Simulation summary

| formula | symmetry | case | lab value | theory | result |
|---|---|---|---|---|---|
| ordered Zr$_{0.5}$Ti$_{0.5}$H | #47 | - | - | PBEsol | lattice parameter a 3.025 Å; b 3.104 Å; cell length c 4.771 Å |
| ordered ScGa$_{0.5}$Al$_{0.5}$O$_{3}$ | #146 | substitutional cerium on the scandium site (site 2 of 2), 1 in 8 | - | PBEsol | lattice parameter a 5.154 Å; cell length c 13.78 Å; average distance from the dopant site to its 6 nearest neighbors 2.338 Å; ΔV$_{atom}$/V$_{atom}$ 2.326 % |
| NaPt$_{3}$B | #191 | - | a = 5.547, c = 5.504 Å (diffraction) | r²SCAN | lattice parameter a 5.554 Å; cell length c 5.541 Å |
| TiTaCN | #160 | - | - | r²SCAN | lattice parameter a 3.081 Å; cell length c 15.18 Å |
| TaRu3 | Pm-3m | - | - | PBE | lattice parameter a 3.897 Å |
| ordered Cd$_{0.5}$Zn$_{0.5}$Se$_{0.5}$Te$_{0.5}$ | #160 | - | - | PBE | lattice parameter a 4.377 Å; cell length c 21.40 Å |
| orthorhombic Al8Cu2PtRu | C222 | - | - | PBEsol | lattice parameter a 5.004 Å; b 8.498 Å; cell length c 8.531 Å |
| ordered Ge$_{0.625}$Si$_{0.375}$ | #156 | substitutional phosphorus on the silicon site (site 1 of 6), 1 in 18 | - | PBEsol | lattice parameter a 3.945 Å; cell length c 25.75 Å; average distance from the dopant site to its 4 nearest neighbors 2.363 Å; ΔV$_{atom}$/V$_{atom}$ -0.324 % |
| W$_{2}$MoO$_{9}$ | #164 | - | - | PBE | lattice parameter a 5.407 Å; cell length c 6.620 Å; ρ 6.021 g/cm3; mean nearest-neighbour distance 1.910 Å; average distance d$_{avg}$ from W to the 6 nearest atoms 1.914 Å |
| PbCdSTe | R3m | - | - | r²SCAN | lattice parameter a 4.243 Å; cell length c 20.91 Å |
| YSc2GaN4 | R3m | - | - | PBEsol | lattice parameter a 3.214 Å; cell length c 30.84 Å; ρ 5.500 g/cm3; mean nearest-neighbour distance 2.235 Å; average distance d$_{avg}$ from Ga to the 6 nearest atoms 2.191 Å |
| potassium tetrafluorogallate | #119 | - | - | PBEsol | lattice parameter a 7.442 Å; cell length c 3.451 Å; ρ 3.212 g/cm3 |
| L10 NiPt | P4/mmm | - | - | PBE | lattice parameter a 2.721 Å; cell length c 3.623 Å; ρ 15.70 g/cm3; mean nearest-neighbour distance 2.643 Å; shortest interatomic distance 2.643 Å |
| K2TaNbO6 | Fm-3m | Ca substituting for K, 1 in 6 | - | PBE | lattice parameter a 8.049 Å; average distance from the dopant site to its 12 nearest neighbors 2.792 Å; ΔV$_{atom}$/V$_{atom}$ -0.195 % |
| Ga2AlN2P | Cm | Hg substituting for Ga (site 2 of 4), 25% Hg | - | r²SCAN | lattice parameter a 17.51 Å; b 3.398 Å; cell length c 5.871 Å; average distance from the dopant site to its 4 nearest neighbors 2.313 Å; ΔV$_{atom}$/V$_{atom}$ 4.716 % |
| In$_{2}$AlAsSb$_{2}$ | #156 | under +2% of biaxial strain in the (0001) plane (on the ordered crystal's own axes) | - | PBEsol | lattice parameter a 4.516 Å; cell length c 10.70 Å |
| SnGe$_{2}$O$_{6}$ | #15 | substitutional antimony on the tin site, 1 in 4 | - | r²SCAN | lattice parameter a 10.02 Å; b 9.118 Å; cell length c 5.615 Å; average distance from the dopant site to its 6 nearest neighbors 2.113 Å; ΔV$_{atom}$/V$_{atom}$ 1.059 % |
| ilmenite-type zinc metagermanate | - | substitutional gallium on the zinc site, 1 in 8 | - | PBE | lattice parameter a 5.071 Å; cell length c 14.08 Å; average distance from the dopant site to its 3 nearest neighbors 1.979 Å; ΔV$_{atom}$/V$_{atom}$ 1.083 % |
| ordered MoS$_{0.5}$SeTe$_{0.5}$ | #156 | substitutional vanadium on the molybdenum site (next to 3 S and 3 Se), 8.33% V | - | PBE+D3(BJ) | lattice parameter a 3.300 Å; cell length c 25.33 Å; average distance from the dopant site to its 6 nearest neighbors 2.429 Å; ΔV$_{atom}$/V$_{atom}$ -0.598 % |
| molybdenum(IV) telluride | - | freestanding sheet | - | PBEsol | lattice parameter a 3.359 Å; b 6.318 Å; vertical distance between the top and bottom atoms 4.101 Å |
| 2H beta-gallium monoselenide | - | substitutional bismuth on the selenium site, 6.25% Bi | - | PBE+D3(BJ) | lattice parameter a 3.789 Å; cell length c 16.04 Å; average distance from the dopant site to its 3 nearest neighbors 2.716 Å; ΔV$_{atom}$/V$_{atom}$ 1.525 % |
| YScTa2O8 | P2 | Zr substituting for Sc, 1 in 4 | - | r²SCAN | lattice parameter a 4.991 Å; b 5.630 Å; cell length c 5.191 Å; average distance from the dopant site to its 6 nearest neighbors 2.153 Å; ΔV$_{atom}$/V$_{atom}$ -0.417 % |
| PdNi | #166 | - | - | PBEsol | lattice parameter a 2.652 Å; cell length c 12.51 Å |
| Cd$_{2}$PCl | #156 | substitutional bismuth on the cadmium site (3-fold site), 5.56% Bi | - | PBE+D3(BJ) | lattice parameter a 4.287 Å; cell length c 7.012 Å; average distance from the dopant site to its 3 nearest neighbors 2.638 Å; ΔV$_{atom}$/V$_{atom}$ 0.971 % |